First-principles data

When LiCoPO4 (lithium cobalt phosphate) [Pnma, no. 62] is calculated with PBE, the net moment is 0.43 μB/atom. When it is measured, the saturation moment per atom is 0.5143 μB (olivine, orthorhombic, along b, pulsed-field magnetization).
When LaScO3 [Pnma] (on the lattice of LaLuO3) is calculated with PBEsol, the mean distance to the nearest neighbour is 2.212 Å and the mean distance from the Sc site to its 6 nearest neighbours is 2.174 Å.
When BAlN2 [P-4m2, no. 115] is calculated with HSE06, the calculated smallest direct gap is 4.391 eV.
When PbRuS4 [Cmmm, no. 65] (at 2.5 gigapascals) is calculated with PBE, the volume is 21.8 Å³/atom.
When Hf2TiMoSi2 [P21/m] (+1.2% biaxial strain in the (010) plane) is calculated with MACE-MPA-0 (machine-learned potential), the volume is 16.9 Å³/atom.
We ran PBE on GeHf3C3Sn [R3m, no. 160] and found that its volume is 18.3 Å³/atom.
When Cs2SeBr6 (cesium hexabromoselenate) [Fm-3m, no. 225] (+2.4% uniaxial deformation along [111]) is calculated with PBE+D3, the volume is 37.3 Å³/atom.
We ran r2SCAN on ordered W0.125Mo0.875N [P3m1, no. 156] ((0001) in-plane biaxial strain of +1%) and found that its density of states within about 0.4 eV of the Fermi level is 0.353 states/eV per atom, its energy relative to the unstrained cell is 3.764 meV/atom and its mean in-plane stress, positive in tension is 5.898 GPa.
When PtFeSr [Imma, no. 74] is calculated with PBE (remark: doubtful: it includes the strain energy of another functional's geometry), the energy of formation is -0.24 eV/atom.
When Ge3Si3N8 [C2] (+3% biaxial strain in the (001) plane) is calculated with PBEsol, the calculated smallest direct gap is 2.497 eV.
We ran PBEsol on CuPt-ordered In0.5Ga0.5Sb ((0001) in-plane biaxial strain of -0.75%) and found that its calculated band gap is 0.00 eV. As measured, unstrained In0.5Ga0.5Sb (alloy, F-43m) has a band gap of 0.34 eV.
We ran PW91 on Ni3Co3Ru2 [P-4m2, no. 115] (lattice parameters set to Fe2Co3Ni3 values) and found that its density of states within about 0.2 eV of the Fermi level is 1.462 states/eV per atom, its spin polarisation near the Fermi level is -7.25 % and its largest spin moment on one atom is 1.080 μB.